DFT results

| formula | symmetry | functional | remark | highest-frequency Γ mode without LO–TO splitting [cm^-1] | measured |
|---|---|---|---|---|---|
| rhombohedral GeHg2Li4Mg | R3m | PET-MAD-S 1.6 (machine-learned potential) | without LO-TO splitting | 355 | - |
| rhombohedral Al4PdZn | R-3m | PET-MAD-S 1.6 (machine-learned potential) | without LO-TO splitting | 303 | - |
| MgCdZn2O4 | P3m1 | MACE-MPA-0 (machine-learned potential) | without LO-TO splitting | 552 | - |
| monoclinic BiNi3Sn3 | Cm | MACE-MPA-0 (machine-learned potential) | without LO-TO splitting | 207 | - |
| monoclinic As4NbV | Cm | PET-OMat-S (machine-learned potential) | without LO-TO splitting | 287 | - |
| monoclinic AsNbPTa | Pc | PET-MAD-S 1.6 (machine-learned potential) | without LO-TO splitting | 356 | - |
| BaSrF4 | R-3m | DFT (PBE) | without LO-TO splitting | 288 | - |
| rhombohedral CIn2S | R3m | PET-OMat-S (machine-learned potential) | without LO-TO splitting | 504 | - |
| Mn2Fe3 | Fmmm | MEAM (force field) | without LO-TO splitting | 263 | - |
| rhombohedral AsHg2I | R3m | PET-MAD-S 1.6 (machine-learned potential) | without LO-TO splitting | 198 | - |
| BiSb3Se2Te4 | Cm | DFT (PBE) | without LO-TO splitting | 171 | - |
| monoclinic Hf3S5Se | Cm | PET-OMat-S+D3(BJ) (machine-learned potential) | without LO-TO splitting | 329 | - |
| monoclinic NiRuSi4 | C2/m | PET-OMat-S (machine-learned potential) | without LO-TO splitting | 399 | - |
| MgSiO3 | C2/m | DFT (PBE) | without LO-TO splitting | 968 | MgSiO3 (R-3): highest zone-centre phonon 802 cm⁻¹ (powder, 293 K, Raman spectroscopy) |
| orthorhombic B4OsRu | Pmm2 | PET-OMat-S (machine-learned potential) | without LO-TO splitting | 808 | - |
| Cd2Zn3S4Te | R3m | PET-OMat-S (machine-learned potential) | without LO-TO splitting | 317 | - |
| tetragonal CuNi2Zn3 | P4/mmm | DFT (PBEsol) | without LO-TO splitting | 261 | - |
| monoclinic ordered NiGe0.5Si0.5 | P2_1 | PET-OMat-S (machine-learned potential) | without LO-TO splitting | 356 | - |
| tetragonal C3NbTaTi | I4mm | MACE-MPA-0 (machine-learned potential) | without LO-TO splitting | 658 | - |
| TiMoCo | Ima2 | EAM (force field) | without LO-TO splitting | 354 | - |
| NbSiC2 | R3m | PET-OMAD-S (machine-learned potential) | without LO-TO splitting | 720 | - |
| orthorhombic CGe2Si2Sn | Imm2 | PET-MAD-S 1.6 (machine-learned potential) | without LO-TO splitting | 764 | - |
| monoclinic Ge2NbSi2Ti | C2 | PET-OMat-S (machine-learned potential) | without LO-TO splitting | 361 | - |
| trigonal CoNiPd | P3m1 | DFT (PBEsol) | without LO-TO splitting | 280 | - |